Computed values

crystal, space group, experiment, theory, B0 [GPa]
TiVW2, "Immm, #71", -, r2SCAN, 206
La2Pt4AlSi3, "P-4m2, #115", -, r2SCAN, 148
Sc2Zn, "Pnma, #62", -, r2SCAN, 72
Sr2Ti3O8, C2/m, -, r2SCAN, 161
Ta3AlC, "Cmcm, #63", -, r2SCAN, 220
Ca5ScO6, "C2/m, #12", -, r2SCAN, 127
Sr2CuGa3, "Fmmm, #69", -, r2SCAN, 47
defect chalcopyrite ZnGa2Se4, -, "ZnGa2Se4 (defect stannite, I-42m): bulk modulus 47 GPa (powder, 300 K, high-pressure X-ray diffraction)", r2SCAN+rVV10, 48
Rb2Cu9CdV6O26, "Pm, #6", -, r2SCAN+U, 97
In3Se2S2, "C2/m, #12", -, PBEsol, 47
Y2SbSe, Pmmn, -, r2SCAN, 71
V3Mo3Si2, "R32, #155", -, r2SCAN, 240
BiVO4, Pbcn, BiVO4 (C2/c): bulk modulus 150 GPa, r2SCAN+rVV10, 100
Li4Ni3Mn5O16, "P2/m, #10", -, r2SCAN+U, 137
LiBa2Ag3Bi4, "P4mm, #99", -, r2SCAN, 42
Gd5Te7, C2/m, -, r2SCAN, 50
Li2BaI4, "Cccm, #66", -, r2SCAN, 17
Li2TcF6, "P4_2/mnm, #136", -, r2SCAN, 56
SrTh2Te5, "I4/mcm, #140", -, r2SCAN+rVV10, 44
Sc2Al, P63/mmc, -, r2SCAN, 73
La2Zn2O5, "Pnma, #62", -, r2SCAN+rVV10, 124
LiTiSi2O6 pyroxene, -, -, r2SCAN, 120
LiGaSi2O6, C2/c, -, r2SCAN+rVV10, 134
Cu2HgSiSe3S, Cm, -, r2SCAN, 69